First-principles data

Crystal, Symmetry, Case, Theory, Remark, Result, experiment
AgScGeS4, "I-4, no. 82", -, RPA@r²SCAN, -, formation energy per atom -0.93 eV atom⁻¹, -
Fe2CoGe, "P4/mmm, no. 123", +1% (100) biaxial strain, r2SCAN meta-GGA, -, net spin moment 1.83 μ_B/atom, "unstrained Fe2CoGe (F-43m): saturation moment per atom 1.35 μB (polycrystal, 5 K, SQUID magnetometry at 5 T)"
Ti2NiAl9, "P-1, no. 2", -, r2SCAN meta-GGA, doubtful: the cell and its end members may not have kept one structure, ΔE_mix vs. C2/m NiAl3 and C2/m TiAl3 111.7 meV per atom, -
ZnHgSeTe, "Cm, no. 8", -, DFT (PBEsol), -, bulk elastic modulus 49 GPa, -
PtSi2, "Fm-3m, no. 225", -, SOGGA, -, average DOS within approximately ±0.4 eV of the Fermi level 0.314 states/eV per atom; maximum phonon frequency at Γ (simulation cell) 418.0 cm-1, -
RbLaAu2Br6, R3, on the lattice of RbLaIn2Br6, DFT (PBEsol), -, "relative permittivity ε_r (electronic contribution, averaged over directions) 3.516; direction-averaged n(0) 1.875; refractive index difference n_e − n_o -0.142", -
lithium orthotantalate, "C2/m, no. 12", -2% (001) biaxial strain, r2SCAN meta-GGA, without LO-TO splitting, highest phonon wavenumber at q = 0 (without LO–TO splitting) 761 cm-1, -
SrP4, "P21/c, no. 14", -, PET-MAD-S 1.6 (machine-learned potential), -, formation energy per atom -0.59 eV atom⁻¹, -